{"formula": "orthorhombic WIr2Rh", "sg": "No. 38", "xc": "vdW-DF-C09", "electronic DOS in a window of about ±0.4 eV centered on the Fermi energy [states/eV per atom]": 0.625}
{"formula": "monoclinic Ga13Si2Al5B5As25", "sg": "No. 8", "case": "intermediate pair", "xc": "HSE06 hybrid DFT", "calculated largest gap near EF [eV]": 1.303, "calculated energy gap between occupied and unoccupied states [eV]": 0.000}
{"formula": "monoclinic Ti5Pd", "sg": "No. 10", "xc": "PET-OMAD-S (machine-learned potential)", "compression modulus [GPa]": 114}
{"formula": "Ga2Te5", "sg": "I4/m", "xc": "MN15", "calculated largest gap near EF [eV]": 2.924, "calculated energy gap between occupied and unoccupied states [eV]": 2.924, "measured": "Ga2Te5 (I4/m): smallest direct gap 1.36 eV (film, optical absorption corrected for scattering)"}
{"formula": "cubic K2NiPbN6O12", "sg": "No. 202", "case": "neutral O vacancy (V_O), supercell size: 44 atoms", "xc": "vdW-DF-cx", "remark": "doubtful", "calculated largest gap near EF [eV]": 0.460}
{"formula": "Mg2Pt4Pd2B", "case": "(101)-oriented slab, parent-cubic {111} orientation, thickness of about 9 Å, with replacement of the outermost magnesium by silver", "xc": "DFT (PBEsol)", "mean nearest-neighbor separation [angstrom]": 2.230, "distance between the outermost atomic planes [angstrom]": 7.120, "distance from a substituted site to the nearest host atom in the film [angstrom]": 2.815}
{"formula": "hexagonal Mg6Y2Zr", "sg": "No. 191", "case": "(10-10) surface plane, 7.7 Å thick", "xc": "r2SCAN meta-GGA", "electronic DOS in a window of about ±0.2 eV centered on the Fermi energy [states/eV per atom]": 1.120}
{"formula": "tetragonal AuCu4", "sg": "No. 87", "xc": "r2SCAN meta-GGA", "formation energy from the elements [eV atom⁻¹]": -0.02}
{"formula": "wolframite-type iron(II) molybdate", "case": "(001) surface plane, 9.8 Å thick", "xc": "DFT (PBEsol)", "surface formation energy [J/m^2]": 0.91}
{"formula": "monoclinic Cd3Hg4STe6", "sg": "No. 8", "xc": "HSEsol", "calculated energy gap [eV]": 0.45}
{"formula": "tetragonal Au2InBSe4", "sg": "No. 82", "xc": "r2SCAN meta-GGA", "volume [Å^3/atom]": 23.1}
{"formula": "orthorhombic HfTi2VO8", "sg": "No. 71", "xc": "DFT (PBEsol)", "electronic DOS in a window of about ±0.4 eV centered on the Fermi energy [states/eV per atom]": 0.290, "spin polarization near the Fermi level [%]": 87.34, "Hill-averaged shear modulus GH [GPa]": 105.0, "E_VRH [GPa]": 273.0, "largest atomic spin magnetic moment [Bohr magnetons]": 0.742, "Hill-averaged Poisson ratio": 0.300}
{"formula": "tetragonal ZrSiO4 (zirconium orthosilicate)", "sg": "No. 141", "case": "C substituting for O (C_O), 1-in-24 replacement", "xc": "TM", "net μ_spin per cell [Bohr magnetons]": 2, "largest atomic spin magnetic moment [Bohr magnetons]": 0.736}
{"formula": "hexagonal Fe3GaSn2", "sg": "No. 191", "case": "neutral Ga vacancy (V_Ga), vs. pure elements, 36 atoms/cell", "xc": "PET-OMat-S+D3(BJ) (machine-learned potential)", "E_f [eV]": 2.86}
{"formula": "orthorhombic Ga7P3As4", "sg": "No. 44", "case": "neutral As vacancy (V_As) (site 1 of 4), vs. pure elements, 28 atoms/cell", "xc": "r2SCAN meta-GGA", "E_f [eV]": 3.53}
{"formula": "orthorhombic La2YNi", "sg": "No. 62", "case": "neutral La interstitial (La_i), supercell size: 32 atoms", "xc": "DFT-LDA", "calculated energy gap between occupied and unoccupied states [eV]": 0.000}
{"formula": "CoTeI", "sg": "Pmmn", "xc": "HSE06 hybrid DFT", "electronic DOS in a window of about ±0.2 eV centered on the Fermi energy [states/eV per atom]": 0.207}
{"formula": "ZnSe (zinc(II) selenide)", "case": "Ge substituting for Zn (Ge_Zn), 1-in-16 replacement", "xc": "r²SCAN+D3(BJ)", "ΔE_sub [eV]": 2.42}
{"formula": "orthorhombic Y2SSe2", "sg": "No. 71", "case": "(010) surface plane, 5.6 Å thick", "xc": "mBEEF", "CBM depth below vacuum [eV]": 3.80}
{"formula": "monoclinic PtPdTe4", "sg": "No. 12", "case": "(110) surface plane, 7.9 Å thick", "xc": "HISS", "calculated energy gap [eV]": 0.00}
{"formula": "Hf2Zn", "sg": "I4/mmm", "case": "(100) surface, 8.0 Å film", "xc": "r2SCAN meta-GGA", "surface formation energy [J/m^2]": 2.13}
{"formula": "KP", "sg": "P212121", "case": "(100) surface, 12.0 Å film", "xc": "r2SCAN meta-GGA", "VBM depth below vacuum [eV]": 2.44}
{"formula": "Y3NiGa3Sn2", "sg": "P-62m", "xc": "HSE03", "electronic DOS in a window of about ±0.2 eV centered on the Fermi energy [states/eV per atom]": 0.411}
{"formula": "tetragonal RbKNaReO4", "sg": "No. 82", "xc": "DFT (PBEsol)", "static dielectric constant ε0": 7.9}